Computed values

| Formula | Space group | Case | Theory | Remark | Result | measured |
|---|---|---|---|---|---|---|
| indium monochloride | Pa-3 | - | r²SCAN+rVV10 | - | magnetic moment 0.00 μB/atom | - |
| Al2GeTe | I-42d | - | r²SCAN+rVV10 | - | atomic volume 26.5 Å³ per atom | - |
| Mg2Ag3AsO6 | C2/m | elements: metals | r²SCANh | - | E_form of the lowest-energy stoichiometric antisite pair 2.98 eV | - |
| Hf2PtSr3O9 | Cmcm | - | DFT (r2SCAN) | - | bulk modulus K 149 GPa | - |
| TcMo2Si (110) surface | P4_2/mmc | - | RPBE | on (110), next to Mo and Tc | RPBE energy of N2 fragments coadsorbed on neighboring sites 0.17 eV | - |
| AlSc7O12 (21-31) surface | R-3 | - | DFT (r2SCAN) | - | γ_surf 1.47 J/m^2 | - |
| CuNi2Se6 | Pbca | - | DFT (r2SCAN) | - | bulk modulus K 76 GPa | - |
| Rh2Ni4Ac3B6C3 | I4/mmm | - | DFT (r2SCAN) | - | shear modulus of elasticity 71 GPa; Young's modulus 186 GPa | - |
| Ti5Si2As2 | Cmce | - | DFT (r2SCAN) | - | volumetric mass density 5.23 g/cc; ΔE vs. competing phases -45 meV per atom; crystal binding energy relative to isolated atoms 5.25 eV atom⁻¹; density of states at the Fermi level 0.34 per eV per atom | - |
| PtPdSe2 | P4_2/m | - | DFT (r2SCAN) | - | atomic volume 20.0 Å³ per atom | - |
| HfCu2As2 | P-3m1 | (0001) surface | DFT (r2SCAN) | - | work function 4.88 eV | - |
| Hf2MnO5 (110) surface | Cmcm | - | DFT (r2SCAN) | - | IP 4.81 eV | - |
| cristobalite silicon dioxide | P4_12_12 | - | DFT (r2SCAN) | - | self-trapping energy of the hole polaron 0.54 eV; self-trapped hole level depth 1.87 eV | - |
| Al6InAg24GdF48 | P-1 | - | r²SCANh | - | ΔE_f -2.27 eV atom⁻¹ | - |
| CsCl-type CoTi | - | - | DFT (r2SCAN) | - | shear modulus of elasticity 90 GPa; Young's modulus 227 GPa | shear modulus 54 GPa, Young's modulus 143 GPa |
| Y2CaTe4 | R-3m | - | hybrid DFT (HSE06) | - | calculated smallest direct band-gap energy E_g,dir 2.47 eV; calculated band-gap energy (incl. SOC) 1.46 eV | - |
| SnNb2S4 | R-3m | - | r²SCAN+rVV10 | - | magnetic moment 0.00 μB/atom | - |
| ScTaCo2Sb2 | I-42d | - | DFT (r2SCAN) | - | magnetic moment 0.00 μB/atom | - |
| RuCoTa2 | Fm-3m | - | DFT (r2SCAN) | - | bulk modulus K 239 GPa | - |
| MgHfTiRu3 | P3m1 | - | DFT (r2SCAN) | - | magnetic moment 0.00 μB/atom | - |
| D022 niobium trialuminide | - | - | r²SCAN+rVV10 | - | ΔE_f -0.48 eV atom⁻¹ | - |
| anti-K2NiF4-type Ca4As2O (001) surface | - | - | DFT (r2SCAN) | - | IP 3.56 eV | - |
| Y7HfB16 | P6/mmm | - | DFT (r2SCAN) | - | ΔE_f -0.67 eV atom⁻¹ | - |
| HfCo2Ge | Cmcm | - | DFT (r2SCAN) | - | volumetric mass density 10.81 g/cc; ΔE vs. competing phases 47 meV per atom; crystal binding energy relative to isolated atoms 5.36 eV atom⁻¹ | - |